MS-PBEl gives the Ru-Rh-In compound RuRh₂In₃ (space group P4/mmm, No. 123) a density of electronic states g(E) within roughly 0.4 eV on either side of the Fermi level of 0.417 states/eV per atom. r²SCAN+D3(BJ)-ATM gives cesium gold fluoride (CsAuF₆) (space group R3̄, No. 148) (-3% (101̄0) biaxial strain) a calculated direct gap E_g,dir of 2.903 eV. DFT-PBEsol predicts that scandium indium gallium nitride (Sc₃InGaN₅) (space group R3m, No. 160) has a volume of 11.1 Å³/atom. SevenNet-0 (machine-learned potential) gives potassium lanthanum zirconium oxide (KLaZr₂O₆) (space group P4/mmm, No. 123) a Hill shear modulus of 77.91 GPa, an aggregate Young's modulus Y (VRH) of 201.0 GPa, a stiffness matrix element C11 of 283.0 GPa, a stiffness matrix element C12 of 79.21 GPa, a stiffness matrix element C13 of 99.68 GPa and a stiffness matrix element C33 of 316.1 GPa. DFT (LDA) predicts that cerium iron germanide (CeFeGe₃) (space group I4mm, No. 107) (ε_[001] = +1%, uniaxial) (remark: doubtful: the average over energy may be far from the value at the Fermi level itself, and can even change the other way) has a density of electronic states g(E) within roughly 0.2 eV on either side of the Fermi level of 1.227 states/eV per atom. DFT-HSE06 predicts that Ca2C3 (space group C2/m) has a calculated direct gap E_g,dir of 2.028 eV. Measurements on Y2O3 (Ia-3) find a band gap of 5.6 eV (approximate). BLYP predicts that Y2O3 (space group Pbcn) has a calculated bandgap of 4.42 eV. EAM (force field) gives Pt7Au (space group Fm-3m) a lowest optical phonon frequency at Γ (imaginary shown as negative) of 61.47 cm-1. r²SCAN+rVV10 predicts that InSbO₃ (space group R3m, No. 160) (pressure: 6 GPa) has a volume of 14.5 Å³/atom. MACE-MPA-0 (machine-learned potential) gives rubidium potassium scandium chloride (RbK₂ScCl₆) (space group R3̄, No. 148) (ε_[112̄0] = +1%, uniaxial) a strain energy of 0.187 meV per atom and a uniaxial stress (tension positive) of 0.181 GPa. DFT-PBEsol gives Pb7Ge9 (space group P3m1) (on the lattice of Sn7Ge9) (remark: without LO-TO splitting) a highest optical phonon frequency at Γ of 264 cm-1. r²SCAN+D3(BJ) gives hafnium niobium telluride (HfNb₂Te₆) (space group P3̄1m, No. 162) a density of electronic states g(E) within roughly 0.2 eV on either side of the Fermi level of 0.597 states/eV per atom. PET-OMat-S (machine-learned potential) predicts that the Ti-Pt-Zn compound Ti₄PtZn (space group P4/mmm, No. 123) has a stiffness matrix element C44 of 94.50 GPa, a polycrystalline Poisson's ratio ν (Hill average) of 0.306, a longitudinal wave velocity of the polycrystalline aggregate of 5.099 km s⁻¹, a polycrystalline transverse sound velocity of 2.697 km s⁻¹ and a Debye characteristic temperature from elastic data of 354.6 K. MVS gives the Nb-W compound NbW (space group Fd3̄m, No. 227) (ε_[001] = -1%, uniaxial) a density of electronic states g(E) within roughly 0.2 eV on either side of the Fermi level of 0.685 states/eV per atom and an average electron speed at the Fermi level of 6.771 10⁵ m/s. DFT-HSE06 predicts that BaAg2As2 (space group I4/mmm) has a calculated bandgap of 0.00 eV. As measured, unstrained WF5 (C2/m) has a highest zone-centre phonon of 751 cm⁻¹ (powder, 295 K, ATR infrared spectroscopy). r²SCAN+rVV10 gives tungsten fluoride (WF₅) (space group C2/c, No. 15) ((001) biaxial strain, ε_∥ = +2.4%, ε_⊥ = 0) (remark: without LO-TO splitting) a highest optical phonon frequency at Γ of 727 cm-1. rev-vdW-DF2 predicts that PtN2O2 (space group R-3m) (+1.5% biaxial strain in the (0001) plane) has a calculated direct gap E_g,dir of 1.987 eV. DFT-HSE06 predicts that CdPt2Si2 (space group C2/m) (remark: without LO-TO splitting) has a highest optical phonon frequency at Γ of 406 cm-1. HSE06+D3(BJ) predicts that AsS2 (space group C2/m) (on the lattice of SbS2) (remark: without LO-TO splitting) has a highest optical phonon frequency at Γ of 510 cm-1. CAM-B3LYP predicts that potassium sodium gold carbide (KNa₂Au₃C₆) (space group C2/m, No. 12) has a calculated bandgap of 4.92 eV. PET-OMat-S (machine-learned potential) predicts that HfGeO₄ (space group I4₁/amd, No. 141) has a lowest optical phonon frequency at Γ (imaginary shown as negative) of 126.3 cm-1, a direction-averaged lattice contribution to the thermal conductivity at 300 K of 11.01 W m-1 K-1, a 300 K lattice thermal conductivity (LTC) transverse to the c axis of 10.19 W m-1 K-1, a κ_ph ∥ c at 300 K of 12.64 W m-1 K-1 and an average κ_L at 300 K (isotopically pure) of 11.09 W m-1 K-1. Experiment gives unstrained CoFe (phase not stated) a band gap of 0 eV (metallic, no gap). DFT-r2SCAN predicts that B2 CoFe (+1.2% (110) biaxial strain) has a calculated bandgap of 0.00 eV. N12 gives sodium cadmium iridium hydride (NaCdIrH₆) (space group F4̄3m, No. 216) a lowest optical phonon frequency at Γ (imaginary shown as negative) of 71.24 cm-1. DFT-PBEsol gives cesium potassium ruthenium hydride (Cs₂KRuH₆) (space group Fm3̄m, No. 225) a bulk modulus of 23 GPa.